DFT results

With PBEsol, we obtain for B2Al2NAs2P [P1] an arithmetic mean of the Voigt and Reuss shear moduli of 76.99 GPa, an aggregate Young's modulus Y (VRH) of 193.0 GPa, a Γ-point frequency of the computational cell's topmost phonon branch of 846.0 cm-1, an excess enthalpy over a mechanical mixture of C2 B$_2$Al$_2$NP$_3$ and C2 B$_2$Al$_2$NAs$_3$ of -9.352 meV/atom, a Poisson's ratio (Voigt–Reuss–Hill average) of 0.253 and a v$_L$ (polycrystal) of 7.653 km s⁻¹.
Calculations on Zn$_6$SSe$_4$Te [P3m1, #156] with PET-MAD-S 1.6 (machine-learned potential) yield an arithmetic mean of the Voigt and Reuss shear moduli of 28.77 GPa, an aggregate Young's modulus Y (VRH) of 74.40 GPa, an elastic constant C$_{11}$ of 99.65 GPa, an elastic constant C$_{12}$ of 42.92 GPa, an elastic constant C$_{13}$ of 33.90 GPa and an elastic constant C$_{33}$ of 118.6 GPa.
With PET-OMAD-S+D3(BJ) (machine-learned potential), we obtain for silver tetrachloroaluminate [I$\bar{4}$, #82] (remark: doubtful: it relaxed to a cell whose proportions differ from the given one's by over 8%) an arithmetic mean of the Voigt and Reuss shear moduli of 4.36 GPa, an aggregate Young's modulus Y (VRH) of 11.82 GPa, an elastic constant C$_{11}$ of 18.37 GPa, an elastic constant C$_{12}$ of 9.49 GPa, an elastic constant C$_{13}$ of 12.56 GPa and an elastic constant C$_{33}$ of 19.09 GPa.
With MACE-MPA-0 (machine-learned potential), we obtain for Hf4CO [P2/m] an arithmetic mean of the Voigt and Reuss shear moduli of 79.30 GPa, an aggregate Young's modulus Y (VRH) of 205.5 GPa, a Poisson's ratio (Voigt–Reuss–Hill average) of 0.296, a v$_L$ (polycrystal) of 4.586 km s⁻¹, a transverse elastic wave velocity in the polycrystal of 2.471 km s⁻¹ and a Debye characteristic temperature from elastic data of 327.2 K.
With PET-OMat-S (machine-learned potential), we obtain for GaAg$_2$SrGe [Imm2, #44] an arithmetic mean of the Voigt and Reuss shear moduli of 17.77 GPa, an aggregate Young's modulus Y (VRH) of 47.92 GPa, a Poisson's ratio (Voigt–Reuss–Hill average) of 0.348, a v$_L$ (polycrystal) of 3.408 km s⁻¹, a transverse elastic wave velocity in the polycrystal of 1.645 km s⁻¹ and a Debye characteristic temperature from elastic data of 194.9 K.
Calculations on Cu$_3$Ni$_2$Ag [P6/mmm, #191] with HSE12s yield an arithmetic mean of the Voigt and Reuss shear moduli of 51.28 GPa, an aggregate Young's modulus Y (VRH) of 133.9 GPa, an elastic constant C$_{11}$ of 182.0 GPa, an elastic constant C$_{12}$ of 90.26 GPa, an elastic constant C$_{13}$ of 64.31 GPa and an elastic constant C$_{33}$ of 231.1 GPa.
Calculations on PbMnAg$_2$Se$_4$ [I$\bar{4}$2m, #121] with PET-OMat-S (machine-learned potential) yield an arithmetic mean of the Voigt and Reuss shear moduli of 5.17 GPa, an aggregate Young's modulus Y (VRH) of 14.93 GPa, an elastic constant C$_{11}$ of 50.26 GPa, an elastic constant C$_{12}$ of 43.67 GPa, an elastic constant C$_{13}$ of 40.38 GPa and an elastic constant C$_{33}$ of 46.72 GPa.
With SG4, we obtain for InCsS$_2$ [I$\bar{4}$m2, #119] an arithmetic mean of the Voigt and Reuss shear moduli of 18.56 GPa, an aggregate Young's modulus Y (VRH) of 46.94 GPa, an elastic constant C$_{11}$ of 74.86 GPa, an elastic constant C$_{12}$ of 7.13 GPa and an elastic constant C$_{13}$ of 20.31 GPa.
With PET-OMat-S (machine-learned potential), we obtain for KCP [Cc, #9] (remark: doubtful: it relaxed to a cell whose proportions differ from the given one's by over 8%) an arithmetic mean of the Voigt and Reuss shear moduli of 2.97 GPa, an aggregate Young's modulus Y (VRH) of 7.85 GPa, a Poisson's ratio (Voigt–Reuss–Hill average) of 0.323, a v$_L$ (polycrystal) of 2.860 km s⁻¹, a transverse elastic wave velocity in the polycrystal of 1.462 km s⁻¹ and a Debye characteristic temperature from elastic data of 152.4 K.
With PET-MAD-S 1.6 (machine-learned potential), we obtain for ZnBeS$_2$ [Pmn2$_1$, #31] an arithmetic mean of the Voigt and Reuss shear moduli of 48.24 GPa, an aggregate Young's modulus Y (VRH) of 121.1 GPa, a total energy with respect to the I$\bar{4}$2d structure of 15.13 meV/atom, a Poisson's ratio (Voigt–Reuss–Hill average) of 0.255, a v$_L$ (polycrystal) of 6.558 km s⁻¹ and a transverse elastic wave velocity in the polycrystal of 3.761 km s⁻¹.
With PET-OMAD-S (machine-learned potential), we obtain for indium bismuthide [F$\bar{4}$3m, #216] an arithmetic mean of the Voigt and Reuss shear moduli of 14.58 GPa, an aggregate Young's modulus Y (VRH) of 38.44 GPa, an elastic constant C$_{11}$ of 47.25 GPa, an elastic constant C$_{12}$ of 29.09 GPa, an elastic constant C$_{44}$ of 20.04 GPa and a Γ-point frequency of the computational cell's topmost phonon branch of 141.1 cm-1.
Calculations on Mg$_3$Sr$_2$O$_5$ [Immm, #71] with PBEsol yield an arithmetic mean of the Voigt and Reuss shear moduli of 63.21 GPa, an aggregate Young's modulus Y (VRH) of 159.4 GPa, a Poisson's ratio (Voigt–Reuss–Hill average) of 0.261, a v$_L$ (polycrystal) of 6.777 km s⁻¹ and a transverse elastic wave velocity in the polycrystal of 3.854 km s⁻¹.
With PET-OMat-S (machine-learned potential), we obtain for Zn5Ge [C2/m] an arithmetic mean of the Voigt and Reuss shear moduli of 11.66 GPa, an aggregate Young's modulus Y (VRH) of 32.90 GPa, a Poisson's ratio (Voigt–Reuss–Hill average) of 0.411, a v$_L$ (polycrystal) of 3.345 km s⁻¹, a transverse elastic wave velocity in the polycrystal of 1.301 km s⁻¹ and a Debye characteristic temperature from elastic data of 174.1 K.
With PET-OMAD-S (machine-learned potential), we obtain for Ti4AgAl3 [Pmmm] an arithmetic mean of the Voigt and Reuss shear moduli of 50.83 GPa, an aggregate Young's modulus Y (VRH) of 132.2 GPa, a Poisson's ratio (Voigt–Reuss–Hill average) of 0.301, a v$_L$ (polycrystal) of 5.995 km s⁻¹, a transverse elastic wave velocity in the polycrystal of 3.200 km s⁻¹ and a Debye characteristic temperature from elastic data of 423.2 K.
With PET-OMAD-S (machine-learned potential), we obtain for cristobalite-type BPO4 [I-4] (at 8 GPa) an arithmetic mean of the Voigt and Reuss shear moduli of 67.69 GPa, an aggregate Young's modulus Y (VRH) of 161.6 GPa, an elastic constant C$_{11}$ of 176.1 GPa, an elastic constant C$_{12}$ of -10.89 GPa, an elastic constant C$_{13}$ of 78.91 GPa and an elastic constant C$_{33}$ of 194.9 GPa.
Calculations on niobium trialuminide [P4/mmm, #123] with PET-OMAD-S (machine-learned potential) yield an arithmetic mean of the Voigt and Reuss shear moduli of 31.37 GPa, an aggregate Young's modulus Y (VRH) of 85.62 GPa, an elastic constant C$_{11}$ of 218.6 GPa, an elastic constant C$_{12}$ of 75.75 GPa, an elastic constant C$_{13}$ of 26.36 GPa and an elastic constant C$_{33}$ of 253.5 GPa.
Calculations on Hf3Ta3Sn2 [R32] with PET-OMat-S (machine-learned potential) yield an arithmetic mean of the Voigt and Reuss shear moduli of 31.18 GPa, an aggregate Young's modulus Y (VRH) of 85.98 GPa, a Γ-point frequency of the computational cell's topmost phonon branch of 200.9 cm-1, an excess enthalpy over a mechanical mixture of Pm$\bar{3}$n Hf$_3$Sn and Pm$\bar{3}$n Ta$_3$Sn of 29.14 meV/atom, a Poisson's ratio (Voigt–Reuss–Hill average) of 0.379 and a v$_L$ (polycrystal) of 3.446 km s⁻¹.
In the lab, Ge (Fd-3m) shows a shear modulus of 54.5 GPa (isotropic aggregate from single-crystal data), a Young's modulus of 138 GPa, a Poisson's ratio of 0.207 (isotropic average of measured elastic constants), a longitudinal speed of sound of 5.41 km/s and a transverse speed of sound of 3.1 km/s (293 K). In the lab, Ge (diamond, Fd-3m) shows a Knoop hardness of 780 kgf/mm² (300 K). With PET-OMAD-S (machine-learned potential), we obtain for germanium [Cmcm, #63] an arithmetic mean of the Voigt and Reuss shear moduli of 30.61 GPa, an aggregate Young's modulus Y (VRH) of 77.16 GPa, a Poisson's ratio (Voigt–Reuss–Hill average) of 0.261, an estimated Vickers hardness (empirical correlation) of 4.622 GPa, a v$_L$ (polycrystal) of 4.402 km s⁻¹ and a transverse elastic wave velocity in the polycrystal of 2.505 km s⁻¹.
With MACE-MPA-0 (machine-learned potential), we obtain for NbVPd2 [P4/mmm] an arithmetic mean of the Voigt and Reuss shear moduli of 73.84 GPa, an aggregate Young's modulus Y (VRH) of 195.4 GPa, an elastic constant C$_{11}$ of 228.4 GPa, an elastic constant C$_{12}$ of 175.5 GPa, an elastic constant C$_{13}$ of 132.9 GPa and an elastic constant C$_{33}$ of 320.3 GPa.
With PET-OMat-S (machine-learned potential), we obtain for Ga$_2$MgGe [P4/mmm, #123] (remark: doubtful: it relaxed to a cell whose proportions differ from the given one's by over 8%) an arithmetic mean of the Voigt and Reuss shear moduli of 10.39 GPa, an aggregate Young's modulus Y (VRH) of 29.39 GPa, an elastic constant C$_{11}$ of 73.94 GPa, an elastic constant C$_{12}$ of 49.61 GPa, an elastic constant C$_{13}$ of 41.63 GPa and an elastic constant C$_{33}$ of 101.0 GPa.
With MACE-MPA-0 (machine-learned potential), we obtain for AuNa$_3$O [Pm$\bar{3}$m, #221] an arithmetic mean of the Voigt and Reuss shear moduli of 21.08 GPa, an aggregate Young's modulus Y (VRH) of 52.56 GPa, an elastic constant C$_{11}$ of 63.69 GPa, an elastic constant C$_{12}$ of 19.99 GPa, an elastic constant C$_{44}$ of 20.59 GPa and a Poisson's ratio (Voigt–Reuss–Hill average) of 0.246.
Calculations on Sn$_6$Si$_5$Ge [Cm, #8] with HSE06 yield an arithmetic mean of the Voigt and Reuss shear moduli of 42.40 GPa, an aggregate Young's modulus Y (VRH) of 104.1 GPa, a Γ-point frequency of the computational cell's topmost phonon branch of 468.0 cm-1, an excess enthalpy over a mechanical mixture of Imm2 SnGe and Imm2 SnSi of 6.217 meV/atom, a Poisson's ratio (Voigt–Reuss–Hill average) of 0.228 and an estimated Vickers hardness (empirical correlation) of 6.402 GPa.
Calculations on CuSiSbS [R3m] with PBEsol yield an arithmetic mean of the Voigt and Reuss shear moduli of 35.93 GPa, an aggregate Young's modulus Y (VRH) of 92.09 GPa, an elastic constant C$_{11}$ of 129.7 GPa, an elastic constant C$_{12}$ of 46.52 GPa and an elastic constant C$_{13}$ of 33.10 GPa.
With PET-MAD-S 1.6 (machine-learned potential), we obtain for Ge$_5$SiN$_8$ [R$\bar{3}$m, #166] an arithmetic mean of the Voigt and Reuss shear moduli of 181.5 GPa, an aggregate Young's modulus Y (VRH) of 436.3 GPa, an elastic constant C$_{11}$ of 529.8 GPa, an elastic constant C$_{12}$ of 127.3 GPa, an elastic constant C$_{13}$ of 79.03 GPa and an elastic constant C$_{33}$ of 566.1 GPa.
With Stillinger-Weber (force field), we obtain for Zn$_6$S$_3$Se$_2$Te [R3m, #160] an arithmetic mean of the Voigt and Reuss shear moduli of 34.66 GPa, an aggregate Young's modulus Y (VRH) of 92.36 GPa, an elastic constant C$_{11}$ of 155.4 GPa, an elastic constant C$_{12}$ of 77.05 GPa, an elastic constant C$_{13}$ of 60.43 GPa and an elastic constant C$_{33}$ of 127.6 GPa.
When Lu2Si2O7 (C2/m) is measured, the Young's modulus is 198 GPa (beta (type C), ceramic, 300 K, nanoindentation). Calculations on lutetium pyrosilicate [C2/m, #12] with PBEsol yield an arithmetic mean of the Voigt and Reuss shear moduli of 65.49 GPa, an aggregate Young's modulus Y (VRH) of 172.0 GPa, a Γ-point frequency of the computational cell's topmost phonon branch of 1088 cm-1, a Poisson's ratio (Voigt–Reuss–Hill average) of 0.313, a v$_L$ (polycrystal) of 6.220 km s⁻¹ and a transverse elastic wave velocity in the polycrystal of 3.243 km s⁻¹.
Calculations on Ta3Al2Si4 [C2] with PET-MAD-S 1.6 (machine-learned potential) yield an arithmetic mean of the Voigt and Reuss shear moduli of 111.0 GPa, an aggregate Young's modulus Y (VRH) of 268.1 GPa, a Poisson's ratio (Voigt–Reuss–Hill average) of 0.207, a v$_L$ (polycrystal) of 5.842 km s⁻¹, a transverse elastic wave velocity in the polycrystal of 3.550 km s⁻¹ and a Debye characteristic temperature from elastic data of 475.1 K.
Calculations on In$_4$AsBi$_3$ [P$\bar{4}$3m, #215] with HSE06 yield an arithmetic mean of the Voigt and Reuss shear moduli of 19.65 GPa, an aggregate Young's modulus Y (VRH) of 50.70 GPa, an elastic constant C$_{11}$ of 58.19 GPa, an elastic constant C$_{12}$ of 31.32 GPa, an elastic constant C$_{44}$ of 25.35 GPa and a Poisson's ratio (Voigt–Reuss–Hill average) of 0.290.
With PET-MAD-S 1.6 (machine-learned potential), we obtain for Zr$_3$C$_2$ [C2/m, #12] an arithmetic mean of the Voigt and Reuss shear moduli of 98.56 GPa, an aggregate Young's modulus Y (VRH) of 237.7 GPa, a Poisson's ratio (Voigt–Reuss–Hill average) of 0.206, a v$_L$ (polycrystal) of 6.558 km s⁻¹, a transverse elastic wave velocity in the polycrystal of 3.990 km s⁻¹ and a Debye characteristic temperature from elastic data of 521.1 K.
Calculations on PtPdEu$_2$Ge$_6$ [Amm2, #38] with MACE-MPA-0 (machine-learned potential) yield an arithmetic mean of the Voigt and Reuss shear moduli of 32.77 GPa, an aggregate Young's modulus Y (VRH) of 85.69 GPa, a Poisson's ratio (Voigt–Reuss–Hill average) of 0.307, a v$_L$ (polycrystal) of 3.762 km s⁻¹, a transverse elastic wave velocity in the polycrystal of 1.984 km s⁻¹ and a Debye characteristic temperature from elastic data of 240.2 K.
Calculations on PbNb$_5$ [Cmmm, #65] with MACE-MPA-0 (machine-learned potential) yield an arithmetic mean of the Voigt and Reuss shear moduli of 48.87 GPa, an aggregate Young's modulus Y (VRH) of 134.0 GPa, a Poisson's ratio (Voigt–Reuss–Hill average) of 0.371, a v$_L$ (polycrystal) of 4.944 km s⁻¹, a transverse elastic wave velocity in the polycrystal of 2.238 km s⁻¹ and a Debye characteristic temperature from elastic data of 281.3 K.
Calculations on InNi$_5$ [Cmmm, #65] with PET-OMat-S (machine-learned potential) yield an arithmetic mean of the Voigt and Reuss shear moduli of 64.97 GPa, an aggregate Young's modulus Y (VRH) of 172.8 GPa, a Poisson's ratio (Voigt–Reuss–Hill average) of 0.330, a v$_L$ (polycrystal) of 5.258 km s⁻¹, a transverse elastic wave velocity in the polycrystal of 2.650 km s⁻¹ and a Debye characteristic temperature from elastic data of 384.1 K.